Calculated properties

r2SCAN gives La3CoGe3 in C2/m a magnetization M of 0.00 μB/atom.
HSE06 with spin-orbit coupling where it matters, over all directions gives n = 2 Ruddlesden–Popper Sr3Ti2O7 a CBM effective mass of 0.63 m_e.
r2SCAN gives Y2Rh9B6 in P6/mmm a V/N of 13.5 Å³ per atom.
r2SCAN predicts that a (11-23)-oriented surface of alpha-alumina in R-3c has a surface formation energy of 2.16 J m⁻². Experimentally, Al2O3 (R-3c) has a mean surface energy of 1 J/m² (from equilibrium with liquid nickel, sessile drop).
r2SCAN gives a (151)-oriented surface of HfTaB3 in Cmcm a WF of 3.98 eV.
r2SCAN gives a (010)-oriented surface of Ti3Ta2C4 in C2/m a surface formation energy of 2.00 J m⁻².
r2SCAN predicts that La2MgRh4Ge3 in P-4m2 has a shear modulus of elasticity of 35 GPa and an elastic modulus of 97 GPa.
r2SCAN predicts that Ba7Sb3O2 in I4/mmm has an E_f of -1.77 eV atom⁻¹.
r2SCAN predicts that Tm2ZnS4 in Pnma has a V/N of 23.0 Å³ per atom. Measurements on Tm2ZnS4 (Pnma) find a volume of 23.21 Å³/atom (diffraction).
RPBE gives a (102)-oriented surface of ordered In0.75Ga0.25Sb in I-42m (remark: relaxed again to a volume 9% larger than its try's) an adsorption energy of atomic hydrogen at the GGA-RPBE level of 0.79 eV, an energy of adsorption of OH (GGA-RPBE) of 0.58 eV and a difference in adsorption energy (H minus OH) calculated with the RPBE functional of 0.21 eV.
r²SCAN+rVV10 gives the (015) surface of ScTiGe4 in Amm2 a surface formation energy of 1.42 J m⁻².
r2SCAN gives a (103)-oriented surface of SrBe8Cd7Si16As32 in I-4 (remark: may be polar) a surface formation energy of 0.74 J m⁻².
r²SCAN+rVV10 gives Li2BaAu in R3m a crystal density of 5.41 g/cc, a signed distance to the hull of all other phases (positive above) of 21 meV/atom, an E_coh of 2.69 eV atom⁻¹ and a density of states at the Fermi level of 0.44 per eV per atom.
r2SCAN predicts that Ca3Pd2Pb2 in Pbcm has a V/N of 25.6 Å³ per atom.
r2SCAN gives a (10-11)-oriented surface of InSnO2 in R-3m a surface formation energy of 0.66 J m⁻².
r2SCAN predicts that Ca4Rh7Bi6 in Im-3m has a V/N of 21.1 Å³ per atom.